Calculated properties

With DFT-r2SCAN, we obtain for BaFe2OSe2 (space group P4/mmm) a largest local moment of 3.20 μB, a net magnetization of 0.00 T and a ferromagnetic stabilization energy relative to the lowest competing magnetic order of -34 meV per magnetic atom. Experimentally, BaFe2OSe2 (Pmmn) has an ordered moment of 3.39 μB (for Fe, 2 K, neutron powder diffraction).

Calculations on Li3Y3FeSb2 (space group P-62m) with DFT-PBE yield a largest local moment of 2.34 μB, a net magnetization of 0.00 T, an unsigned degree of spin polarisation at E_F of 0.0 % and a ferromagnetic stabilization energy relative to the lowest competing magnetic order of -10 meV per magnetic atom.

Calculations on LiSc2CoSi2 (space group P-62m) with DFT-r2SCAN (remark: the magnetic order is undecided) yield a largest local moment of 1.11 μB, a net magnetization of 0.00 T, an unsigned degree of spin polarisation at E_F of 0.0 % and a ferromagnetic stabilization energy relative to the lowest competing magnetic order of -5 meV per magnetic atom.

With DFT-PBE, we obtain for MgFe2P2 (space group I4/mmm) a mass per unit volume of 5.07 g/cc, a decomposition energy ΔE_d (compound minus competing phases) of -13 meV/atom, a cohesive energy of the solid of 4.27 eV/atom and a DOS(E_F) of 0.57 per eV per atom.

Calculations on TlFeS2 (space group I-4m2) with DFT-r2SCAN yield an enthalpy of formation of -0.53 eV/atom.

Calculations on CsLiW3O9 (space group P-6m2) with DFT-r2SCAN yield a magnetic moment per atom of 0.00 Bohr magnetons per atom.

With r2SCAN+U, we obtain for Lu2Mn2O5 (space group Cmcm) an enthalpy of formation of -2.99 eV/atom.

Calculations on MgCd2WO6 (space group I4/m) with HSEsol yield a calculated bandgap of 3.35 eV.

Calculations on NaSbO2 (space group C2/c) with DFT-PBE yield a magnetic moment per atom of 0.00 Bohr magnetons per atom.

With DD-RSH-CAM with spin-orbit coupling, we obtain for Cs2CuSb (space group Cmcm) a calculated bandgap of 2.36 eV.

Calculations on NaBa2ReO6 (space group R-3) with DFT-PBE yield a mass per unit volume of 6.49 g/cc, a decomposition energy ΔE_d (compound minus competing phases) of -79 meV/atom and a cohesive energy of the solid of 5.47 eV/atom.

Calculations on LiEuGaS3 (space group C2/m) with DFT-r2SCAN yield an enthalpy of formation of -1.42 eV/atom.

With DFT-HSE06, we obtain for NaCuSnSe2 (space group P4/nmm) a magnetic moment per atom of 0.00 Bohr magnetons per atom.

With DFT-r2SCAN, we obtain for AcGe (space group Cmcm) a mean atomic volume of 30.4 A^3/atom.

With DFT-r2SCAN, we obtain for SrCa3Si2 (space group I-42d) a mass per unit volume of 2.27 g/cc, a decomposition energy ΔE_d (compound minus competing phases) of 36 meV/atom and a cohesive energy of the solid of 3.41 eV/atom.

Calculations on Heusler YCu2In with DFT-r2SCAN yield a magnetic moment per atom of 0.00 Bohr magnetons per atom.

Calculations on Tl2ZnFe(CN)6 (space group Fm-3m) with r2SCAN+rVV10 yield an enthalpy of formation of 0.12 eV/atom.

With r2SCAN+rVV10, we obtain for paraelectric Sn2P2S6 a mass per unit volume of 3.55 g/cc, a decomposition energy ΔE_d (compound minus competing phases) of -23 meV/atom and a cohesive energy of the solid of 3.67 eV/atom. In the lab, Sn2P2S6 (monoclinic, Pc) shows a density of 3.574 g/cm³ (single crystal, calculated from X-ray cell).

With HSEsol, we obtain for Cs2NaLaBr6 (space group I4/m) a magnetic moment per atom of 0.00 Bohr magnetons per atom.

With DFT-PBE, we obtain for TlAgI4 (space group C2) a mean atomic volume of 66.3 A^3/atom.

With DFT-HSE06, we obtain for NaBa2AgH6 (space group Fm-3m) a calculated smallest direct band-gap energy E_g,dir of 1.84 eV.

Calculations on CsK2Cu2Cl7 (space group Cmcm) with r2SCAN+rVV10 yield a mass per unit volume of 3.21 g/cc, a decomposition energy ΔE_d (compound minus competing phases) of 15 meV/atom, a cohesive energy of the solid of 3.25 eV/atom and a DOS(E_F) of 0.12 per eV per atom.

With DFT-r2SCAN, we obtain for LiBaAuC4 (space group C2) an enthalpy of formation of 0.16 eV/atom.

Calculations on Cs2PdSb2 (space group P4/mmm) with DFT-HSE06 yield a calculated bandgap of 0.42 eV.